## B3P2As (Cmc21, No. 36)
GLLB-SC results
calculated lowest direct band-gap energy E_dir: 1.826 eV

## MgZn2O3 (P3m1, No. 156)
PBEsol+D3 results
calculated lowest direct band-gap energy E_dir: 1.190 eV
experiment: MgZn2O3 (alloy, P63mc): band gap 3.99 eV (film, optical transmission)

## Al2S3 (R-3c)
DFT-HSE06 results
calculated lowest direct band-gap energy E_dir: 3.668 eV
experiment: Al2S3 (α, P61): band gap 4.1 eV (300 K)

## BeZnO2 (P3m1, No. 156), +0.75% equibiaxial strain in (0001)
PBE0@PBE results
calculated lowest direct band-gap energy E_dir: 4.724 eV

## α-quartz SiO2 (P3121), +2% biaxial strain in the (0001) plane, other dimensions held
HSE06@PBE results
calculated lowest direct band-gap energy E_dir: 7.709 eV
experiment: unstrained SiO2 (P42/mnm): optical gap 8.75 eV (single crystal, 290 K, optical absorption threshold)

## rock-salt LiCl (Fm-3m, No. 225), +4.5% equibiaxial strain in (110)
DFT (LDA) results
calculated lowest direct band-gap energy E_dir: 5.937 eV
experiment: unstrained LiCl (rock salt, Fm-3m): band gap 9.4 eV (mostly low-temperature values)

## SiC7 (P-43m), +2% biaxial strain in the (001) plane, other dimensions held
DFT (LDA) results
calculated lowest direct band-gap energy E_dir: 2.855 eV

## zinc-blende GaAs, -2.4% equibiaxial strain in (001)
GW (G0W0 from PBE) results
calculated lowest direct band-gap energy E_dir: 0.737 eV
experiment: unstrained GaAs (sphalerite, F-43m): band gap 1.43 eV (at Γ)